Calculated properties

| Compound | Space group | Case | Functional | Remark | Result | measured |
|---|---|---|---|---|---|---|
| Ca6Cd2N | Fm-3m, #225 | - | r²SCAN | doubtful | average DOS within approximately ±0.2 eV of the Fermi level 0.721 states/eV per atom | - |
| cubic BaTiO3 | Pm-3m | at 12 GPa | LDA | doubtful | reciprocal of the direction-averaged inverse hole effective mass 0.561 mₑ | - |
| Cs2YInI6 | P4/mmm | - | vdW-DF-cx | - | average DOS within approximately ±0.2 eV of the Fermi level 0.105 states/eV per atom | - |
| MoP2 | Cmc21 | at 12 GPa | HISS | - | average DOS within approximately ±0.2 eV of the Fermi level 0.104 states/eV per atom | - |
| N | P63/mmc, #194 | - | GW (G0W0 from HSE06) | - | calculated E_gap 14.0 eV | N2 (Pa-3): optical gap 8.5 eV (film, 6 K, VUV absorption) |
| Co2ScTi | P4/mmm, #123 | - | PET-OMat-S (machine-learned potential) | - | ΔH_f -0.4 eV/atom | - |
| In2Te2ClBr | Cm | - | r2SCAN+rVV10+SOC | - | ΔH_f -0.8 eV/atom | - |
| IKO3 | P21/m, #11 | - | SevenNet-0 (machine-learned potential) | doubtful: it relaxed to a cell whose proportions differ from the given one's by over 8% | volume per atom 21 Å³ per atom | IKO3 (P1): volume 17.78 Å³/atom (diffraction) |
| Cd8Al | I4/mmm | - | mBEEF | - | average DOS within approximately ±0.2 eV of the Fermi level 0.314 states/eV per atom | - |
| AsLu4Te3 | Cmmm, #65 | pressure: 1 GPa | r²SCAN | - | average DOS within approximately ±0.2 eV of the Fermi level 0.377 states/eV per atom | - |
| ordered Ba0.5Sr0.5FeO3 | P4/mmm, #123 | +6.75% shear, axes [001] and [100] | PET-OMat-S (machine-learned potential) | - | strain energy 15.29 meV atom⁻¹; τ_shear 5.744 GPa | - |
| Cs4IrS4 | C2/m | +1.5% uniaxial strain along [100] | GGA-PBEsol | not the ground state; doubtful: the gap is so narrow that the bands may be crossed or inverted | calculated E_gap 0.0 eV | - |
| Br4Cl2In2Pd | I4/mmm, #139 | uniaxial strain ε = -0.5% along [001] | LDA | - | strain energy 0.129 meV atom⁻¹; stress along the uniaxial loading direction (positive for tension) -0.055 GPa | - |
| Ti6RhPd | Pm-3 | - | GGA-PBEsol | doubtful: the average over energy may be far from the value at the Fermi level itself, and can even change the other way | average DOS within approximately ±0.2 eV of the Fermi level 1.419 states/eV per atom | - |
| CsNbO4Rb2 | I-42m, #121 | +3% shear, axes [001] and [100] | M06-SX | - | calculated E_gap 5.0 eV | - |
| YFeO3 | R-3c | - | BEEF-vdW | - | calculated E_gap 0.0 eV | YFeO3 (Pnma): band gap 2.6 eV (n-type) |